{"compound": "PtV3Zr2", "space_group": "P6_3/mmc", "method": "DFT-PBEsol", "stiffness matrix element C33 [GPa]": 311.4, "stiffness matrix element C44 [GPa]": 77.81, "ν_H": 0.322, "speed of sound (longitudinal, polycrystalline) [km s⁻¹]": 5.558, "transverse elastic wave velocity in the polycrystal [km s⁻¹]": 2.851, "elastic Debye temperature θ_D [K]": 376.0}
{"compound": "BaAg2Ga3", "space_group": "P6/mmm", "method": "DFT-HSE06", "stiffness matrix element C33 [GPa]": 117.8, "stiffness matrix element C44 [GPa]": 36.29, "ν_H": 0.268, "speed of sound (longitudinal, polycrystalline) [km s⁻¹]": 3.705, "transverse elastic wave velocity in the polycrystal [km s⁻¹]": 2.087, "elastic Debye temperature θ_D [K]": 247.3}
{"compound": "CaLa2O2", "space_group": "I4/mmm", "method": "DFT-PBEsol", "stiffness matrix element C33 [GPa]": 35.08, "stiffness matrix element C44 [GPa]": 8.03, "ν_H": 0.276, "speed of sound (longitudinal, polycrystalline) [km s⁻¹]": 3.640, "transverse elastic wave velocity in the polycrystal [km s⁻¹]": 2.025, "elastic Debye temperature θ_D [K]": 216.4}
{"compound": "Al2CuTi6", "space_group": "P-62m", "method": "DFT-r2SCAN", "stiffness matrix element C33 [GPa]": 207.3, "stiffness matrix element C44 [GPa]": 79.48, "ν_H": 0.265, "speed of sound (longitudinal, polycrystalline) [km s⁻¹]": 6.977, "transverse elastic wave velocity in the polycrystal [km s⁻¹]": 3.944, "elastic Debye temperature θ_D [K]": 514.7}
{"compound": "Ir6Ta7", "space_group": "R-3m", "method": "DFT-PBEsol", "stiffness matrix element C33 [GPa]": 520.9, "stiffness matrix element C44 [GPa]": 99.37, "ν_H": 0.298, "speed of sound (longitudinal, polycrystalline) [km s⁻¹]": 4.951, "transverse elastic wave velocity in the polycrystal [km s⁻¹]": 2.657, "elastic Debye temperature θ_D [K]": 349.2}
{"compound": "KScTe4", "space_group": "P4/nbm", "method": "DFT-PBEsol", "stiffness matrix element C33 [GPa]": 38.04, "stiffness matrix element C44 [GPa]": 11.90, "ν_H": 0.265, "speed of sound (longitudinal, polycrystalline) [km s⁻¹]": 3.245, "transverse elastic wave velocity in the polycrystal [km s⁻¹]": 1.836, "elastic Debye temperature θ_D [K]": 193.3}
{"compound": "Ca4YIn5", "space_group": "P4/mmm", "method": "DFT-PBEsol", "stiffness matrix element C33 [GPa]": 60.11, "stiffness matrix element C44 [GPa]": 42.64, "ν_H": 0.273}
{"compound": "CaS2Y", "space_group": "P6_3/mmc", "method": "DFT-PBEsol", "stiffness matrix element C33 [GPa]": 142.6, "stiffness matrix element C44 [GPa]": 52.04, "ν_H": 0.248, "speed of sound (longitudinal, polycrystalline) [km s⁻¹]": 6.116, "transverse elastic wave velocity in the polycrystal [km s⁻¹]": 3.539, "elastic Debye temperature θ_D [K]": 422.0}
{"compound": "Cu2LaP2", "space_group": "P4/nmm", "method": "DFT-PBEsol", "stiffness matrix element C33 [GPa]": 180.9, "stiffness matrix element C44 [GPa]": 72.39, "ν_H": 0.306, "speed of sound (longitudinal, polycrystalline) [km s⁻¹]": 5.307, "transverse elastic wave velocity in the polycrystal [km s⁻¹]": 2.807, "elastic Debye temperature θ_D [K]": 369.3}
{"compound": "Rh5CuAl4", "space_group": "P4/mmm", "method": "DFT-PBEsol", "stiffness matrix element C33 [GPa]": 327.2, "stiffness matrix element C44 [GPa]": 120.7, "ν_H": 0.283, "speed of sound (longitudinal, polycrystalline) [km s⁻¹]": 6.376, "transverse elastic wave velocity in the polycrystal [km s⁻¹]": 3.506, "elastic Debye temperature θ_D [K]": 494.8}
{"compound": "Ca3Ge2In3Pd", "space_group": "P-62m", "method": "DFT-PBEsol", "stiffness matrix element C33 [GPa]": 100.8, "stiffness matrix element C44 [GPa]": 52.35, "ν_H": 0.234, "speed of sound (longitudinal, polycrystalline) [km s⁻¹]": 4.436, "transverse elastic wave velocity in the polycrystal [km s⁻¹]": 2.615, "elastic Debye temperature θ_D [K]": 306.1}
{"compound": "BaOSb2Sr3", "space_group": "I4mm", "method": "DFT-PBEsol", "stiffness matrix element C33 [GPa]": 60.17, "stiffness matrix element C44 [GPa]": 21.39, "ν_H": 0.236, "speed of sound (longitudinal, polycrystalline) [km s⁻¹]": 3.851, "transverse elastic wave velocity in the polycrystal [km s⁻¹]": 2.263, "elastic Debye temperature θ_D [K]": 237.9}
{"compound": "BiBr6CsSr", "space_group": "P312", "method": "DFT-PBEsol", "stiffness matrix element C33 [GPa]": 7.56, "stiffness matrix element C44 [GPa]": 4.42, "ν_H": 0.347, "speed of sound (longitudinal, polycrystalline) [km s⁻¹]": 1.863, "transverse elastic wave velocity in the polycrystal [km s⁻¹]": 0.901, "elastic Debye temperature θ_D [K]": 85.58}
{"compound": "ScSnTe", "space_group": "P4/nmm", "method": "DFT (LDA)", "stiffness matrix element C33 [GPa]": 125.9, "stiffness matrix element C44 [GPa]": 29.99, "ν_H": 0.255, "speed of sound (longitudinal, polycrystalline) [km s⁻¹]": 4.351, "transverse elastic wave velocity in the polycrystal [km s⁻¹]": 2.494, "elastic Debye temperature θ_D [K]": 288.1}
{"compound": "trigonal barium disilicide", "method": "DFT-PBEsol", "stiffness matrix element C33 [GPa]": 76.43, "stiffness matrix element C44 [GPa]": 53.98, "ν_H": 0.205, "speed of sound (longitudinal, polycrystalline) [km s⁻¹]": 5.024, "transverse elastic wave velocity in the polycrystal [km s⁻¹]": 3.059, "elastic Debye temperature θ_D [K]": 346.1, "experimental value": "BaSi2 (Pnma): longitudinal speed of sound 4.1 km/s (measured sound velocity), Debye temperature 260 K"}
{"compound": "PdW2", "space_group": "P4/nmm", "method": "DFT-PBEsol", "stiffness matrix element C33 [GPa]": 409.4, "stiffness matrix element C44 [GPa]": 109.2, "ν_H": 0.361, "speed of sound (longitudinal, polycrystalline) [km s⁻¹]": 4.872, "transverse elastic wave velocity in the polycrystal [km s⁻¹]": 2.271, "elastic Debye temperature θ_D [K]": 306.9}